Simulation summary

FeCo5Ge2 (I4/mmm, #139) by r2SCAN → mean density of states in a window of roughly ±0.2 eV centred on E_F 0.386 states/eV per atom, spin polarization around the Fermi energy -16.96 %, highest spin moment of any atom 3.117 μB
MoSbF6 (P3, #143) by PBEsol+DMFT (remark: not the ground state) → highest long-lived on-site d-electron moment in the paramagnetic (PM) phase 2.874 μB, maximum short-time (τ = 0) d-shell moment 2.967 μB
In6TaVO8 (Pmm2, #25), under biaxial strain of +1.6% in the (001) plane by mTASK → calculated lowest direct band-gap energy E_dir 2.506 eV
Ag2AuSn (P4/mmm, #123) by PBEsol → formation enthalpy -0.06 eV per atom
WMoSeTe3 (P3m1) by LDA → calculated energy band gap 0.47 eV
HfSe3 (P21/m), -1% uniaxial strain along [100] by HSE06+D3 → cell volume per atom 23.5 Å³/atom
TlGaSeTe (P-6m2, #187) by BEEF-vdW → cell volume per atom 34.2 Å³/atom
Cu3BiTe4 (P-43m, #215) by SOGGA → cell volume per atom 27.5 Å³/atom
RbKNaAuF6 (F-43m, #216) by SevenNet-0 (machine-learned potential) → cell volume per atom 17.2 Å³/atom
Al (Im-3m, #229), at 10 GPa by LDA → cell volume per atom 14.7 Å³/atom [measured: Al (Fm-3m) at ambient pressure: volume 16.60 Å³/atom (diffraction)]
AgSn2InTe4 (Cmmm) by PET-OMAD-S (machine-learned potential) → cell volume per atom 28.3 Å³/atom
GaAl3As2P2 (Pm), -1.5% uniaxial strain along [010] by PBEsol+SOC → calculated lowest direct band-gap energy E_dir 1.223 eV
Nb3Cr (Immm) by SevenNet-l3i5 (machine-learned potential) (remark: doubtful: it relaxed to a cell whose proportions differ from the given one's by over 8%; without LO-TO splitting) → highest optical phonon frequency at Γ 232 cm^-1
Rb4IrO4 (C2/m, #12) by GW (G0W0 from r2SCAN) → calculated energy band gap 2.84 eV
MgWN2 (P63/mmc, #194) by PBEsol → K_0 273 GPa
SrSc2S4 (I422, #97) by HSE06 → volumetric mass density 2.748 g/cc, ⟨d_NN⟩ 2.561 Å, length of lattice vector a 7.502 Å, length of lattice vector c 6.565 Å, mean distance between the scandium site and the 4 closest atoms 2.450 Å
HfMnIrGe (F-43m, #216) by HSE06 → calculated energy band gap 1.10 eV
BaMgAgGa (R3m, #160), at 6 GPa by PBEsol+D3(BJ)+SOC → mean density of states in a window of roughly ±0.2 eV centred on E_F 0.599 states/eV per atom, average v_F 3.615 10⁵ m/s
SrCoSb (P63/mmc), on the lattice of SrPdSb by rVV10 → net spin moment 0.46 Bohr magnetons per atom
Al4As3Sb (P-4m2) by PET-OMat-S (machine-learned potential) → cell volume per atom 25.1 Å³/atom
PtFe2CoNi (P4mm, #99) by PET-OMat-S (machine-learned potential) → K_0 183 GPa
ordered Cd0.4Hg0.6S0.8Se0.2 (Imm2, #44), lattice fixed to that of Mg2Hg3S4Se by HSE06 → ⟨d_NN⟩ 2.531 Å, mean distance between the cadmium site and the 4 closest atoms 2.538 Å
Ga2AlAsN2 (C2221, #20) by PET-MAD-S 1.6 (machine-learned potential) → cell volume per atom 14.3 Å³/atom
AgInSe2 (P1) by r2SCAN (remark: doubtful: it includes the strain energy of another functional's geometry) → energy difference ΔE with respect to the R3m ordered configuration -31.39 meV per atom
ordered In0.4Ga0.2Al0.4Sb (I-4m2, #119) by B3LYP → calculated lowest direct band-gap energy E_dir 1.091 eV
TiRuCN (R3m, #160) by r2SCAN → volumetric mass density 7.160 g/cc, ⟨d_NN⟩ 2.015 Å, length of lattice vector a 3.098 Å, length of lattice vector c 14.64 Å, mean distance between the ruthenium site and the 6 closest atoms 2.202 Å
HfIrSi (P-62m, #189) by HSE06 → calculated energy band gap 0.00 eV [measured: HfIrSi (C37 (Co2Si type), Pnma): band gap 0 eV (a metal, no gap)]
Fe2Pd3Ni3 (Pmmm, #47), under biaxial strain of -3% in the (001) plane by mBEEF → mean density of states in a window of roughly ±0.2 eV centred on E_F 0.585 states/eV per atom, spin polarization around the Fermi energy -56.48 %, highest spin moment of any atom 3.327 μB
MnAlGe (Pmmn, #59), ++−− spin pattern by SOGGA (remark: doubtful: it includes the strain energy of another functional's geometry) → energy difference ΔE with respect to the FM-initialised solution 68.88 meV per Mn atom
In2MoO6 (I-42m, #121) by PBEsol → VRH shear modulus G 46.61 GPa, Young's modulus (Voigt–Reuss–Hill average) 126.4 GPa, elastic stiffness c11 180.3 GPa, elastic stiffness c12 138.9 GPa, elastic stiffness c13 109.9 GPa
Ta3VN5 (Cm, #8) by PBEsol → cell volume per atom 10.6 Å³/atom
WNbV2C3 (R3m, #160) by PBEsol → mean density of states in a window of roughly ±0.2 eV centred on E_F 0.531 states/eV per atom